[PBEsol] RuTa (space group Pmmn, No. 59), on the lattice of MoRu: density of states within about 0.4 eV of the Fermi level = 1.072 states/eV per atom, Drude plasma energy (mean over directions) = 6.664 eV, resistivity times mean free path, ρλ (mean over directions) = 5.656 10⁻¹⁶ Ω m²
[PBEsol] Ti2GaP (space group R-3m): elastic Debye temperature = 381.8 K
[HISS+SOC] scheelite NbLaO4: calculated smallest direct gap = 6.661 eV [observed: NbLaO4 (monoclinic fergusonite, C2/c): band gap 4.35 eV (powder, UV-vis diffuse reflectance)]
[vdW-DF3-opt1] Sn2Se (space group P63/mmc, No. 194): density of states within about 0.2 eV of the Fermi level = 0.425 states/eV per atom
[HSE06+BSE] AsOF (space group P21, No. 4): binding energy of the lowest direct exciton = 1.122 eV, energy of the lowest bright exciton = 4.427 eV, refractive index at 589 nm with excitons = 1.943
[PBEsol] Al2NP (space group P3m1, No. 156): bulk modulus = 117 GPa
[HSE06] LaAg3AuIn (space group R3m): formation energy = -0.39 eV/atom
[LDA] ScSe (space group P63/mmc), on the lattice of ScTe: calculated band gap = 0.00 eV